HfSSe, sheet by PBEsol (remark: without LO-TO splitting) => highest Γ-point phonon frequency 310 cm⁻¹
ScTaO4 [Cmc21], at 15 GPa by PBEsol (remark: doubtful) => orientationally averaged effective hole mass (harmonic average) 1.707 m₀
Li2MnCl4 [Fmmm], +1.5% biaxial strain in the (001) plane by MACE-MPA-0 (machine-learned potential) => total energy per atom referenced to zero strain 1.733 meV/atom, half-trace of the in-plane stress tensor (compression negative) 0.884 GPa
Cl2 Fe1 [No. 166], ε_biax = +1.5% in the (0001) plane by rev-vdW-DF2 => lattice parameter a 3.523 Å, cell length c 17.37 Å, ρ 3.383 g/cc, average nearest-neighbour interatomic distance 2.461 Å, minimum first-shell distance around Fe 2.461 Å, d_max from Fe to its first coordination shell 2.461 Å; vs experimental value: unstrained Cl2 Fe1 (CdCl2 type, R-3m): a = 3.58, c = 17.55 Å (X-ray powder diffraction); unstrained Cl2 Fe1 (lawrencite, R-3m): density 3.16 g/cm³ (specific gravity)
2H-WSSe by GW (G₀W₀@PBEsol) => calculated energy gap 1.1 eV; vs experimental value: WSSe (P3m1): optical gap 1.84 eV (film, 1 layer, photoluminescence band centre)
Al2 La1 O6 Sc1 [No. 155] by r²SCAN+D3(BJ)-ATM => average volume per atom 10 A^3/atom
NiAs-type AlAs [No. 194] by PET-MAD-S 1.6 (machine-learned potential) => K0 90 GPa; vs experimental value: bulk modulus 73 GPa (NiAs type, high-pressure phase, extrapolated to zero pressure, EDXD)
Si7Ge [P-43m], +2.4% biaxial strain in the (001) plane by PBEsol => total energy per atom referenced to zero strain 11.45 meV/atom, half-trace of the in-plane stress tensor (compression negative) 3.660 GPa
LaGd3O6 [Pm] by PBE+U (remark: doubtful) => electron effective mass m* 0.89 m₀
Co2 Mn1 Ni2 Pt2 Ru1 [No. 123], ε_biax = -3.6% in the (001) plane by PBE => electronic DOS in a window of about ±0.4 eV centered on the Fermi energy 1.116 states/eV per atom, DOS spin polarization near EF -4.33 %, largest on-site spin moment 3.327 μB, total energy per atom referenced to zero strain 31.80 meV/atom, half-trace of the in-plane stress tensor (compression negative) -11.90 GPa
Hf1 Se1 Te1, ultrathin sheet, isotropic in-plane strain of +2.4% by PET-OMat-S (machine-learned potential) => total energy per atom referenced to zero strain 9.324 meV/atom, average in-plane stress σ2D (+ tensile, − compressive) 1.395 N/m
ordered GaTe₀.₇₅Se₀.₂₅ [No. 164], P-3m1-type order, 0% pairs of dissimilar atoms by PET-MAD-S 1.6+D3(BJ) (machine-learned potential) => E_form -0.5 eV/atom